Simulation summary

We ran r2SCAN on chalcopyrite ZnSnAs2 (I-42d) (-0.8% uniaxial strain along [001]) and found that its wavenumber of the lowest-lying optical phonon at the Brillouin zone centre (negative if imaginary) is 65.60 cm-1. When Hg3As2I2 (P-1) is calculated with r²SCAN+D3(BJ) (remark: without LO-TO splitting), the highest optical phonon frequency at Γ is 226 cm-1. When orthorhombic CdHg2Te3 (No. 36) is calculated with r2SCAN, the mean interatomic distance between mercury and its 4 nearest neighbouring atoms is 2.847 Å. When trigonal YSc3In2N6 (No. 156) is calculated with r²SCAN+D3(BJ)-ATM+SOC, the formation energy per atom is -1.4 eV per atom. We ran HSE06+D3(BJ) on MgSnO3 (P21/m) (remark: without LO-TO splitting) and found that its highest optical phonon frequency at Γ is 793 cm-1. We ran PET-MAD-S 1.6 (machine-learned potential) on rhombohedral In2Al5As4Bi3 (No. 160) and found that its incompressibility is 53 GPa. We ran WC on CdSb2PbO6 (R3) (remark: doubtful) and found that its hole effective mass (harmonic mean over directions) is 4.021 m_0. We ran LDA on InSn (P4/mmm) (remark: without LO-TO splitting) and found that its highest optical phonon frequency at Γ is 94 cm-1. We ran PET-OMAD-S (machine-learned potential) on orthorhombic Sc2TiN (No. 71) and found that its incompressibility is 89 GPa. When monoclinic Zn3SiGe2P6 (No. 5) is calculated with r²SCANh, the average volume per atom is 19 Å³/atom. When HgCu (R-3m) is calculated with HSE06, the theoretical VBM–CBM gap is 0.0 eV. We ran PBEsol on monoclinic cesium hydrosulfide (No. 11) (+1% biaxial strain in the (010) plane) and found that its average volume per atom is 30 Å³/atom. We ran PBEsol on M'-yttrium tantalate (-0.5% biaxial strain in the (010) plane) (remark: without LO-TO splitting) and found that its highest optical phonon frequency at Γ is 806 cm-1. Measurements on unstrained YTaO4 (M' (modified monoclinic), P2/c) find a highest zone-centre phonon of 818 cm⁻¹ (powder, Raman-active modes only, Raman spectroscopy). We ran r2SCAN on tetragonal NiPt2 (No. 139) and found that its wavenumber of the lowest-lying optical phonon at the Brillouin zone centre (negative if imaginary) is 90.82 cm-1. When rhombohedral Al2N (No. 166) is calculated with rVV10, the DOS within ~0.2 eV of E_F is 0.189 states/eV per atom. When cubic Mg2Sc6C (No. 225) (on the lattice of Mg2Sc6O) is calculated with r2SCAN, the DOS within ~0.2 eV of E_F is 1.005 states/eV per atom. We ran PBEsol on tetragonal ZnTl2SnP4 (No. 121) and found that its formation energy per atom is 0.0 eV per atom. We ran PET-MAD-S 1.6 (machine-learned potential) on HgAg2I4 (I-42m) and found that its average volume per atom is 38 Å³/atom. Measurements on HgAg2I4 (I-4) find a volume of 36.01 Å³/atom (diffraction). When tetragonal AuIn2SbTe2 (No. 119) (on the lattice of AgIn2SbTe2) is calculated with HSE06, the theoretical VBM–CBM gap is 0.0 eV. When tetragonal Nb2VRh (No. 123) (+4.5% biaxial strain in the (001) plane, other dimensions held) is calculated with HSE06 (remark: without LO-TO splitting), the highest optical phonon frequency at Γ is 262 cm-1. When trigonal ordered AlAs0.25P0.75 (No. 156) is calculated with PET-OMat-S (machine-learned potential), the incompressibility is 77 GPa. We ran LDA on cubic Ba2RuTaO6 (No. 225) and found that its total magnetic moment per atom is 0.1 μB/atom. We ran r²SCAN+SOC on rhombohedral Al6GaSb3As4 (No. 160) and found that its formation energy per atom is -0.4 eV per atom. When BaZnAl3 (I4mm) is calculated with r2SCAN, the bulk resistivity at room temperature is 23 μΩ-cm.